orthorhombic KCNS
functional: PET-OMat-S (machine-learned potential)
volume: 22 Å³ per atom
measured: volume = 20.93 Å³/atom (diffraction)

MgZn2Te3 (P21), Au substituting for Zn (site 1 of 2), 1 in 8
functional: r2SCAN
substitution energy: 1.7 eV

FeSi2 (P4/mmm)
functional: MACE-MPA-0 (machine-learned potential)
volume: 13 Å³ per atom
measured: volume = 12.47 Å³/atom (diffraction)

CdGaSbTe (R3m, #160), Al-for-Ga substitution, 1 in 7
functional: evGW0@r2SCAN
calculated widest gap near the Fermi level: 0.749 eV
calculated gap between filled and empty levels: 0.749 eV

2H-TaS₂ (P6₃/mmc, #194), P-for-S substitution, 1 in 16
functional: r2SCAN+rVV10
remark: doubtful: the cells may differ in a second way, such as a distortion that only some of them made, so their differences needn't come from the stated change
substitution energy: 2.1 eV

(1 0 0)-oriented KP surface (P2₁2₁2₁, #19), 12.0 Å film
functional: MS-PBEl
ionization potential: 2.3 eV

LaRu2Si2N (I4/mmm)
functional: HISS
density of states within about 0.4 eV of the Fermi level: 0.143 states/eV per atom

Al (I4/mmm, #139)
functional: PBEsol
lattice constant a: 2.829 Å
lattice constant c: 4.041 Å

ZnFePO₅ (P-1, #2), neutral O-site vacancy (site 4 of 5), 32-atom cell
functional: GAM
net spin moment of the cell: 0.000 μB
largest spin moment on one atom: 3.949 μB

(0 0 1)-oriented InGaAl₂O₆ surface (C2/c, #15), 7.8 Å film
functional: HSE12s+SOC
remark: doubtful: it includes the strain energy of another functional's geometry
surface energy: 1.5 J/m²

Zr₃GeO₈ (Fmm2, #42), H-for-O substitution (4-fold site), 1 in 16
functional: TM
net spin moment of the cell: 1 μB
largest spin moment on one atom: 0.243 μB

Cu₁₂AlSn₃ (P-6m2, #187)
functional: PET-OMat-S (machine-learned potential)
shear modulus (Hill average): 42.25 GPa
Young's modulus (Hill average): 112.3 GPa
highest zone-centre vibration of the computed cell: 254.5 cm⁻¹
energy of mixing from Cu3Sn and Cu3Al in the P63/mmc structure: 17.12 meV/atom
Poisson's ratio (Hill average): 0.329
longitudinal speed of sound in a polycrystal: 4.407 km/s

YAuBi₂ (C2/m, #12), Pt-for-Au substitution, 1 in 8
functional: BEEF-vdW
density of states within about 0.4 eV of the Fermi level: 0.507 states/eV per atom

WRuO₄ (Cmmm, #65)
functional: PBEsol
volume: 11 Å³ per atom

Rb₃K₂CuAs₂ (R-3m, #166)
functional: r2SCAN
mean electron mass: 0.23 electron masses

Cd₂SnSiAs₄ (I-4, #82), Pb-for-Sn substitution, 1 in 4
functional: HSE06
calculated widest gap near the Fermi level: 0.701 eV
calculated gap between filled and empty levels: 0.701 eV

Mg3Ru2Ga3 (P-62m)
functional: MVS
density of states within about 0.4 eV of the Fermi level: 0.448 states/eV per atom

(0001)-oriented CdO surface (P6₃/mmc, #194), 7.1 Å film
functional: r2SCAN
electron affinity: 4.6 eV

Ta₂Nb (I4/mmm, #139)
functional: HISS+SOC
calculated band gap: 0.0 eV

(0 0 1)-oriented Hf₅TaRu₆ surface (Immm, #71), 6.8 Å film
functional: r2SCAN
density of states within about 0.2 eV of the Fermi level: 0.614 states/eV per atom

Rh₅AuIn₄ (P4/mmm, #123)
functional: r2SCAN
density of states within about 0.4 eV of the Fermi level: 0.496 states/eV per atom

CdZn₃S₄ (P-4m2, #115), Sb-for-Zn substitution (site 1 of 2), 1 in 12
functional: r2SCAN+D3(BJ)-ATM
remark: doubtful: it includes the strain energy of another functional's geometry
substitution energy: 3.9 eV

Co₂ZnSi (P4/mmm, #123)
functional: r2SCAN+rVV10
volume: 11 Å³ per atom

Ca2Zn2In (P4/mbm)
functional: HSE06
density of states within about 0.4 eV of the Fermi level: 0.469 states/eV per atom

Ga₃Al₅P₂As₆ (R3m, #160), neutral As-site vacancy (site 3 of 6), 48-atom cell, from the pure elements
functional: PET-OMAD-S (machine-learned potential)
defect formation energy: 3.0 eV

MgSc2TaN4 (P2/m), Mo substituting for Ta, 1 in 4
functional: r2SCAN
lattice constant a: 5.385 Å
lattice constant b: 3.115 Å
lattice constant c: 5.413 Å
mean distance from the doped site to its 6 nearest neighbours: 2.200 Å
change in volume per atom: -0.421 %

MgAl₂ (Fddd, #70), Zn-for-Al substitution (next to 8 Al and 4 Mg), 1 in 16
functional: PBEsol
density of states within about 0.4 eV of the Fermi level: 0.415 states/eV per atom

Pd₂Au₄In₃ (C2/c, #15)
functional: PBEsol
volume: 18 Å³ per atom

K2IrO4 (C2/m), (001) surface, 5.8 Å film
functional: BEEF-vdW
density of states within about 0.2 eV of the Fermi level: 0.571 states/eV per atom
spin polarisation near the Fermi level: 97.10 %
largest spin moment on one atom: 0.476 μB

Ac2NOCl (P3m1)
functional: HSE06
calculated widest gap near the Fermi level: 2.726 eV
calculated gap between filled and empty levels: 2.726 eV

(0 0 1)-oriented Al₂V₂O₇ surface (C2/c, #15), 4.8 Å film
functional: r2SCAN
ionization potential: 5.3 eV

Sn₃Sb₂Se₆ (P-31m, #162)
functional: PBEsol
elastic constant C33: 87.03 GPa
elastic constant C44: 27.65 GPa
Poisson's ratio (Hill average): 0.309
longitudinal speed of sound in a polycrystal: 3.395 km/s
transverse speed of sound in a polycrystal: 1.783 km/s
elastic Debye temperature: 195.7 K